DFT results

| Compound | Symmetry | Case | Functional | Enthalpy of formation [eV/atom] | experiment |
|---|---|---|---|---|---|
| Ni3I2O12 | No. 147 | - | r²SCAN | -0.52 | - |
| BaLa2O4 | No. 227 | - | r²SCAN | -3.41 | - |
| CoCu2Al2 | No. 139 | - | r²SCAN | -0.35 | - |
| rock-salt terbium monotelluride | - | - | GGA-PBE | -1.31 | formation enthalpy -340 kJ/mol (powder, 298 K, EMF of concentration cells) |
| U4Os7Si6 | No. 229 | - | GGA-PBE | -0.55 | - |
| SnWO4 | Cmc21 | - | r²SCAN | -1.94 | SnWO4 (phase not stated): formation enthalpy -2.009 eV/atom (298 K) |
| ScTi3B5O | Cmcm | no spin | r²SCAN | -1.47 | - |
| MnMoF6 | No. 148 | - | GGA-PBE | -2.40 | - |
| K2Ni3Se4 | No. 70 | - | GGA-PBE | -0.64 | - |
| NaMnCl3 (sodium manganese trichloride) | No. 62 | - | r²SCAN+U | -1.81 | NaMnCl3 (R-3): formation enthalpy -214.5 kcal/mol, or -1.86 eV/atom (298 K, solution calorimetry) |
| ThCo3Ni2 | No. 65 | - | r²SCAN | -0.15 | - |
| NaPrTe2 | No. 227 | - | GGA-PBE | -1.33 | - |